Task: estimate the HSE06 result for N_S in lautite (CuAsS) (1 in every 8 substituted).
Answer: ΔE_sub 2.6 eV

Q: What does BEEF-vdW give for BaMgAu2Ga in I-4m2?
A: The density of states N(E) averaged over approximately EF ± 0.2 eV is 0.511 states/eV per atom.

Task: estimate the PBEsol result for Sc_Zn in sphalerite ZnSe (1 in every 16 substituted) (remark: doubtful: the moment doesn't fit the electron count, so bands are partly filled on this k-mesh).
Answer: net spin magnetic moment per cell 0.816 μ_B and largest on-site spin moment 0.406 μ_B

Q: What does AM05 give for v_Te× in YScCTe in P63mc (32-atom cell, chemical potentials of the pure elements) (remark: doubtful: it includes the strain energy of another functional's geometry)?
A: The formation enthalpy is 2.7 eV.

Task: estimate the r²SCAN result for the (11-20) Li3YAs2 surface in P-3m1 (12.6 Å slab).
Answer: IP 3.9 eV

Task: estimate the HSE06 result for a thin (001)-oriented layer of TiNiCu2 (t_film ≈ 10 Å, surface ∥ parent {001}_tet, Co replacing the outermost Cu).
Answer: vacuum work function 3.6 eV

Q: What does r²SCAN give for Cd substituting for In in MgHf4InC2 in P-6m2 (1 in 4)?
A: The ΔE_sub is 0.7 eV.

Q: What does HSE06 give for B20 NiSi in P213?
A: The computed bandgap energy is 0.0 eV.
As measured, NiSi (Pnma) has a band gap of 0 eV (a metal, no gap).

Q: What does r²SCAN give for AlGaO2 in Imm2?
A: The atomic volume is 13 A^3/atom.

Q: What does SevenNet-0 (machine-learned potential) give for Cs3K2AgSb2 in C2/m?
A: The atomic volume is 43 A^3/atom.

Task: estimate the r2SCAN+SOC result for Au3SnSb2 in Fmmm.
Answer: density of states N(E) averaged over approximately EF ± 0.4 eV 0.398 states/eV per atom

Task: estimate the PBEsol result for Pd_Cu in Zr2CuP in Amm2 (1 in every 7 substituted) (remark: doubtful: it relaxed to a cell whose proportions differ from the given one's by over 8%).
Answer: ΔE_sub -0.4 eV